Calculated properties

r²SCAN+rVV10 predicts that (SF3)(BF4) in I23 has a V/N of 24.8 Å^3/atom. Experiment gives (SF3)(BF4) (Pnma) a volume of 13.77 Å³/atom (diffraction).
r²SCAN+rVV10 predicts that Cd2AuGaTe4 in I-42m has a V/N of 32.0 Å^3/atom.
r2SCAN gives YAlSe2Cl2 in P2/c a V/N of 29.9 Å^3/atom.
r²SCAN+rVV10 predicts that Cu2S in Pn-3m has a V/N of 19.4 Å^3/atom. When Cu2S (P43212) is measured, the volume is 15.02 Å³/atom (diffraction).
HSE06 gives Be2Nb2O7 in C2 a V/N of 10.7 Å^3/atom.
rev-vdW-DF2 predicts that Tl4OsO5 in I4 has a V/N of 19.7 Å^3/atom.
r²SCANh gives Sr2Ga2O5 in Pbca a V/N of 14.2 Å^3/atom.
r2SCAN gives Mo3O7F2 in Cmcm a V/N of 14.1 Å^3/atom.
r2SCAN gives NaPO3 in P21/c a V/N of 13.4 Å^3/atom. As measured, NaPO3 (Pnma) has a volume of 13.46 Å³/atom (diffraction).
r2SCAN predicts that ordered Mg0.8Cd0.2S in P3m1 has a V/N of 23.2 Å^3/atom.
r2SCAN predicts that WRh in P4/mmm has a V/N of 14.6 Å^3/atom.
HSE06+D3 predicts that Tl2S in P63/mmc has a V/N of 29.2 Å^3/atom. Measurements on Tl2S (R3) find a volume of 28.71 Å³/atom (diffraction).